Computed values

[PBEsol] Ga5In2N7 (space group I-4m2, tetragonal) (remark: doubtful): static permittivity = 12.2
[r²SCAN+D3(BJ)] RaP2O6 (space group P-31m, trigonal), on the lattice of RaAs2O6: static permittivity = 15.2
[PBEsol] ZnMg3S3Se (space group R3m): static permittivity = 7.6
[PBEsol] K3ClBr2 (space group P-3m1, trigonal), at 1 GPa: static permittivity = 4.8
[r2SCAN] InAgMg2Se4 (space group I-42m, tetragonal): static permittivity = 8.2
[r2SCAN] fergusonite LaNbO4 (space group C2/c), +2.4% biaxial strain in the (001) plane, other dimensions held: static permittivity = 19.0; vs experiment: unstrained LaNbO4 (C2/c): static permittivity 19.3 (powder, microwave dielectric measurement)
[PBEsol] InSr2NaBr6 (space group R3, rhombohedral): static permittivity = 8.4
[PBEsol] IrRbS2 (space group R-3m, rhombohedral): static permittivity = 11.3
[PBEsol] NaInS2 (space group R3m): static permittivity = 14.7
[r2SCAN] delafossite InCuO2 (space group R-3m) (remark: doubtful): static permittivity = 8.2
[r2SCAN] LiNaH4O2BrI (space group Pm, monoclinic), at 4 GPa: static permittivity = 7.1
[PBEsol] ZnCdSSe (space group Pmc21) (remark: doubtful): static permittivity = 10.0
[r2SCAN] SrCaW2O8 (space group I-4): static permittivity = 9.7
[PBEsol] BaZnO2 (space group P3121), -1.2% uniaxial strain along [0001]: static permittivity = 14.3
[r²SCAN+D3(BJ)-ATM] ZnGeO3 (space group Amm2, orthorhombic), +0.8% uniaxial strain along [010]: static permittivity = 6.5
[r2SCAN] Ga4Sc2Ca4O13 (space group I-42m, tetragonal): static permittivity = 6.9